First-principles data

Calculations on the (100) surface of Si3Ge2Sn (Imm2) (8.0 Å film, hydrogen-capped) with r2SCAN yield a VBM depth below vacuum of 4.56 eV.
With PBE, we obtain for the (0 1 0) facet of monoclinic AlIn₃P₄ (Cm) (8.3 Å thick film) a VBM depth below vacuum of 5.39 eV.
Calculations on the (0 1 0) facet of monoclinic O₂Si (Cc) (8.8 Å thick film) with HSE06@PBE yield a VBM depth below vacuum of 7.93 eV. In the lab, O2Si (amorphous) shows an ionisation energy of 9.4 eV.
With PBEsol, we obtain for the (10-10) surface of ScNbC2 (R-3m) (3.7 Å film) a VBM depth below vacuum of 3.58 eV.
With HSE06@PBE, we obtain for the (0 0 1) facet of rock salt OZn (Fm3̄m) (6.5 Å thick film) a VBM depth below vacuum of 6.55 eV. As measured, OZn (P63mc) has an ionisation energy of 7.92 eV.
With r2SCAN, we obtain for a neutral S-on-Te antisite (site 1 of 3) in a sheet of BiSb3S3Te3 (20-atom cell) (remark: doubtful) a VBM depth below vacuum of 5.83 eV.
Calculations on the (1 1 0) facet of chalcopyrite AgInTe₂ (7.0 Å thick film) with HSE06@PBE yield a VBM depth below vacuum of 5.74 eV.
With PBE, we obtain for the (0 0 1) facet of clinopyroxene GeMgO₃ (5.1 Å thick film) a VBM depth below vacuum of 6.35 eV.
Calculations on the (0 0 1) facet of FLi (10.0 Å thick film) with rSCAN yield a VBM depth below vacuum of 8.18 eV. When FLi (Fm-3m) is measured, the ionisation energy is 12 eV (approximate value, top of F 2p valence band).
With SCAN, we obtain for the (0001) facet of hexagonal Na₃Sb (14.3 Å thick film) a VBM depth below vacuum of 2.90 eV. In experiments on Na3Sb (P63/mmc), the ionisation energy is 3.1 eV (film, effective photoemission threshold of photocathode).
Calculations on the (1 1 0) facet of TeZn (6.6 Å thick film) with PBE yield a VBM depth below vacuum of 5.25 eV. Experiment gives it an ionisation energy of 5.75 eV ((110) face).
Calculations on the (0 0 1) facet of α-PbO2-type O₂Sn (7.9 Å thick film) with LDA yield a VBM depth below vacuum of 7.44 eV. When O2Sn (P42/mnm) is measured, the ionisation energy is 7.9 eV.
With PBEsol, we obtain for the (11-20) surface of NaNbSe2 (P63/mmc) (7.0 Å film) a VBM depth below vacuum of 3.48 eV.
Calculations on a freestanding sheet of hexagonal InS (P6₃/mmc) (1L) with LDA yield a VBM depth below vacuum of 6.57 eV.
With PBE+D3(BJ), we obtain for the (112̄0) facet of trigonal Mg₂N₂Sr (P3̄m1) (7.3 Å thick film) a VBM depth below vacuum of 2.75 eV.
With vdW-DF-C09, we obtain for the (11-20) surface of TlYS2 (R-3m) (7.9 Å film) a VBM depth below vacuum of 4.59 eV.
With PBEsol, we obtain for the (112̄0) facet of rhombohedral Ca₄S₅Sr (R3̄m) (6.1 Å thick film) a VBM depth below vacuum of 3.98 eV.
Calculations on the (1 1 0) facet of tetragonal C₂SiSn (I4̄2d) (8.4 Å thick film) with rev-vdW-DF2 yield a VBM depth below vacuum of 5.28 eV.
With RPBE, we obtain for the (1 0 0) facet of monoclinic S₂Se₃TeZn₆ (C2) (6.0 Å thick film) a VBM depth below vacuum of 5.32 eV.
Calculations on the (112̄0) facet of trigonal GaInSb₂ (P3m1) (9.1 Å thick film) with r2SCAN+D4 yield a VBM depth below vacuum of 4.98 eV.
With PBEsol, we obtain for a sheet of BiInSe2Te (R3m) (3 layers) (remark: doubtful) a VBM depth below vacuum of 5.36 eV.
Calculations on the (112̄0) facet of rhombohedral CaPbS₂ (R3̄m) (4.1 Å thick film) with PBEsol yield a VBM depth below vacuum of 5.03 eV.
With PBEsol, we obtain for the (112̄0) facet of trigonal AlGa₂N₃ (P3m1) (6.3 Å thick film) a VBM depth below vacuum of 5.83 eV.
Calculations on the (101̄1) facet of rhombohedral AlGaO₃ (R3̄) (8.1 Å thick film) with LDA yield a VBM depth below vacuum of 7.56 eV.